Simulation summary

Formula	Space group	System	Theory	Volume [Å³ per atom]	expt.
GeSc2Se2Te2	I-4m2	+1.5% biaxial strain in the (001) plane	MACE-MPA-0 (machine-learned potential)	27.4	-
Nb5TaN6	Cm	-	DFT (LDA)	10.5	-
Pt4GeSi3	Pm	-3.6% biaxial strain in the (100) plane	DFT-PBEsol	14.8	-
WO3 (tungstic oxide)	Pm-3m	-3% uniaxial strain along [111]	PET-MAD-S 1.6 (machine-learned potential)	13.6	unstrained WO3 (P21/c): volume = 13.24 Å³/atom (diffraction)
CuNi4FeS8	F-43m	-	DFT-PBEsol	14.5	-
NiPdPtMn	Pmmm	-	SevenNet-0 (machine-learned potential)	13.7	-
GaInS2	P3m1	-	MACE-MPA-0+D3(BJ) (machine-learned potential)	24.2	-
anti-NiAs-type niobium mononitride	-	-	PBE+rVV10L	10.6	volume = 10.55 Å³/atom (diffraction)
Mn2Cu2AsSb	P21/m	-3% uniaxial strain along [100]	DFT-PBE	16.0	-
Ru3LiSi2	P6/mmm	-	DFT-PBEsol	15.3	-
MoWS4	P-6m2	-1.5% biaxial strain in the (0001) plane	PET-OMat-S+D3(BJ) (machine-learned potential)	17.1	-
YSiGeNbO8	I-4m2	-	MACE-MPA-0 (machine-learned potential)	12.0	-